First-principles data

| Compound | Symmetry | Method | Result | expt. |
|---|---|---|---|---|
| CeCoSi | P4/nmm | r²SCAN | rms Fermi velocity 2.71 10⁵ m/s; plasma frequency for light polarized along a 3.29 eV; b-axis plasma frequency 3.29 eV; unscreened plasma frequency along c 2.28 eV | - |
| In2(N2H6)F8·2H2O | P-1 | r2SCAN+rVV10 | formation enthalpy -1.61 eV per atom | - |
| CrB11S12O54 | P1 | r2SCAN+rVV10 | formation enthalpy -1.76 eV per atom | - |
| ZrRuP | Pnma | r²SCAN | computed E_gap 0.00 eV | band gap = 0 eV (a metal, no gap) |